DFT results

When SrSc₂S₄ (I422, no. 97) (cell parameters taken from SrAl₂S₄) is calculated with RS-DDH, the computed band gap is 2.79 eV. We ran r²SCAN on AgLiMgO₂ (C2/m, no. 12) and found that its formation energy is -1.61 eV/atom. When CoNi₂ (I4/mmm, no. 139) (-1% isotropic strain within the (001) plane) is calculated with PBEsol+DMFT, the computed band gap is 0.00 eV. When Mg2Sc2MoWO8 (C2/m) is calculated with GGA-PBEsol (remark: not the ground state; doubtful: the cells may be in different spin or electronic states, so their differences needn't come from the stated change), the volume is 11.4 Å³/atom. When InGa₂P₂Bi (Cm, no. 8) is calculated with GGA-PBEsol (remark: without LO-TO splitting), the highest zone-center phonon is 352 cm-1. When Mg₄Te₃S (Cm, no. 8) is calculated with GGA-PBEsol, the formation energy is -0.94 eV/atom. When ScNiAs (F4̄3m, no. 216) (-1% isotropic strain within the (001) plane) is calculated with r²SCAN, the lowest optical phonon at the zone centre (negative if imaginary) is 209.6 cm⁻¹, the mean lattice thermal conductivity at 300 K is 15.96 W/(m K), the lattice thermal conductivity across the c axis at 300 K is 16.27 W/(m K), the lattice thermal conductivity along the c axis at 300 K is 15.33 W/(m K) and the mean lattice thermal conductivity at 300 K with a single isotope of each element is 16.47 W/(m K). We ran r2SCAN+D3(BJ) on LaBiO2Se (P21/m) (+1.5% uniaxial strain along [001]) and found that its mean electronic relative permittivity is 6.519 and its long-wavelength refractive index (mean over directions) is 2.553. We ran HSE on BaSi2 (P6/mmm) (-1% biaxial strain in the (11-20) plane) and found that its volume is 24.7 Å³/atom. When unstrained BaSi2 (P6/mmm) is measured, the volume is 26.87 Å³/atom (diffraction). When Sr2CN2ClBr (Cm) is calculated with HSE, the computed smallest direct gap is 5.770 eV. When LaNbSe₄ (P2/c, no. 13) is calculated with TASK, the electron effective mass is 1.10 m_e. When CCl₄ (I4̄2m, no. 121) is calculated with HSE06+D3, the lowest optical phonon at the zone centre (negative if imaginary) is 33.13 cm⁻¹.